Computed values

magnesium sesquicarbide in C2/m
functional: GGA-PBEsol
formation energy: 0.20 eV per atom
experiment: Mg2C3 (Pnnm): formation enthalpy 79.5 kJ/mol, or 0.165 eV/atom (298 K)

ScP in P63/mmc
functional: HSE
calculated band gap: 0.00 eV
experiment: ScP (Fm-3m): band gap 1.1 eV

LiYAuAl in F-43m
functional: M06-SX
calculated band gap: 0.40 eV

SrBi₂SnO₆ in R3, at a pressure of 4 GPa
functional: HSE06+BSE
lowest direct exciton binding energy: 0.488 eV
lowest optically allowed excitonic transition energy: 3.627 eV
index of refraction at 589 nm (excitons included): 2.531

Ba2PBr in R-3m
functional: PET-OMat-S (machine-learned potential)
minimum optical phonon frequency ω_min at the Γ point (imaginary modes negative): 56.75 cm⁻¹
orientation-averaged phonon thermal conductivity at 300 K: 1.538 W/(m·K)
κ_lat ⊥ c at 300 K: 1.921 W/(m·K)
c-axis κ_lat at 300 K: 0.770 W/(m·K)
direction-averaged lattice contribution to the thermal conductivity at 300 K with every element isotopically pure: 1.544 W/(m·K)

BiSbIn2O6 in Pmn21, +2% uniaxial strain along [001]
functional: r²SCAN
remark: without LO-TO splitting
highest Γ-point phonon frequency: 573 cm⁻¹

lithium tellurite in P321
functional: MACE-MPA-0 (machine-learned potential)
minimum optical phonon frequency ω_min at the Γ point (imaginary modes negative): -220.1 cm⁻¹

Sr2ZnWO6 in I4/m
functional: GGA-PBEsol
V/N: 12.3 Å^3/atom
experiment: Sr2ZnWO6 (Fm-3m): volume 12.59 Å³/atom (diffraction)